| crystal | space group | case | theory | result | expt. |
|---|---|---|---|---|---|
| BaAuAs | P63/mmc | - | DFT-PBEsol | ρ 8.543 g/cm3; average nearest-neighbor distance 2.888 Å; length of lattice vector a 4.522 Å; unit cell dimension c 8.984 Å; average distance from the As site to its 3 nearest neighbors 2.611 Å | a = 4.535, c = 9.027 Å (diffraction) |
| Cs2ZrCl6 | Fm-3m | - | DFT-r2SCAN | ρ 3.283 g/cm3; average nearest-neighbor distance 2.751 Å; length of lattice vector a 10.48 Å; average distance from the Zr site to its 6 nearest neighbors 2.477 Å | density = 3.33 g/cm³ (cubic), a = 10.433 Å (300 K, powder X-ray diffraction) |
| TiAl | P-6m2 | superlattice, 3/3 stacking | DFT-PBEsol | ρ 3.792 g/cm3; average nearest-neighbor distance 2.794 Å; length of lattice vector a 2.904 Å; unit cell dimension c 13.47 Å; average distance from Ti to its 12 nearest neighbors 2.855 Å; average distance from Al to its 12 nearest neighbors 2.850 Å | TiAl (P4/mmm): density = 3.8 g/cm³ |
| VW | Pm-3m | - | DFT-PBEsol | ρ 13.74 g/cm3; average nearest-neighbor distance 2.641 Å; average distance from V to its 8 nearest neighbors 2.641 Å; average distance from W to its 8 nearest neighbors 2.641 Å | - |
| Sr2CaNSb | P4/mmm | - | DFT-PBEsol | ρ 4.555 g/cm3; average nearest-neighbor distance 2.703 Å; length of lattice vector a 5.142 Å; unit cell dimension c 4.841 Å; average distance from Ca to its 2 nearest neighbors 2.421 Å; average distance from Sr to its 2 nearest neighbors 2.571 Å | - |
| SrGaSiH | P3m1 | - | DFT-PBEsol | ρ 4.280 g/cm3; length of lattice vector a 4.151 Å; unit cell dimension c 4.848 Å; average distance from the Si site to its 3 nearest neighbors 2.447 Å | a = 4.188, c = 5.003 Å (diffraction) |
| zircon-type LuAsO4 | - | - | DFT-PBEsol | ρ 6.859 g/cm3; average nearest-neighbor distance 1.798 Å; length of lattice vector a 6.975 Å; unit cell dimension c 6.249 Å; average distance from the As site to its 4 nearest neighbors 1.708 Å | a = 6.949, c = 6.227 Å (zircon) |
| Pt2Ga3 | P-3m1 | - | DFT-PBEsol | ρ 12.23 g/cm3; average nearest-neighbor distance 2.524 Å; length of lattice vector a 4.244 Å; unit cell dimension c 5.219 Å; Ga-site bond distance averaged over the first neighbor shell 2.771 Å | a = 4.23, c = 5.18 Å (Ni2Al3 type, X-ray diffraction) |